Simulation summary

Compound & Space group & expt. & Functional & Remark & E$_{f}$ [eV per atom] \\
\hline
Au2 Ga2 Mg1 Sr1 & P$\bar{3}$m1, trigonal & - & MS0 & - & -0.72 \\
Al1 As2 N1 Sb2 & P3m1, trigonal & - & DFT (LDA) & - & 0.22 \\
WTiZrSnS8 & P-1 & - & DFT (r2SCAN) & - & -1.06 \\
Ba2 Ca1 Nb1 S6 & C2/m, monoclinic & - & DFT (LDA) & doubtful: it includes the strain energy of another functional's geometry & -1.63 \\
Ag1 Al5 Ga1 & P4/mmm, tetragonal & - & rev-vdW-DF2 & doubtful: it includes the strain energy of another functional's geometry & 0.05 \\
As2 O1 S1 Se1 & P1, triclinic & - & DFT (LDA) & doubtful: it relaxed to a cell whose proportions differ from the given one's by over 8% & -0.50 \\
Ge3 Pt2 Se1 Te4 & Imm2, orthorhombic & - & PET-OMat-S (machine-learned potential) & - & -0.11 \\
Ca2 La4 Pd3 Pt3 & I4/mmm, tetragonal & - & DFT (LDA) & doubtful: it includes the strain energy of another functional's geometry & -0.82 \\
Mo1 Si1 Y1 & P4/nmm, tetragonal & - & DFT (PBEsol) & - & -0.58 \\
Cu1 O1 S1 Y1 & R$\bar{3}$m, rhombohedral & - & optB88-vdW & doubtful: it includes the strain energy of another functional's geometry & -2.28 \\
Ag2 Ga3 Ta1 & P4mm, tetragonal & - & SOGGA11 & - & 0.05 \\
famatinite Cu$_{3}$SbS$_{4}$ & I$\bar{4}$2m, tetragonal & formation enthalpy = -248 kJ/mol (powder, 298 K, EMF) & hybrid DFT (HSE06) & doubtful: it includes the strain energy of another functional's geometry & -0.30 \\
HfS & P63/mmc & - & DFT (r2SCAN) & - & -1.57 \\
Cu1 Ni3 Ti4 & Pmmm, orthorhombic & - & DFT (PBEsol) & - & -0.29 \\
Bi1 Ir2 Sb1 Ti2 & P$\bar{4}$m2, tetragonal & - & PET-OMAD-S (machine-learned potential) & - & -0.60 \\
TaP4 & C2/c & - & PET-MAD-S 1.6 (machine-learned potential) & - & -0.41 \\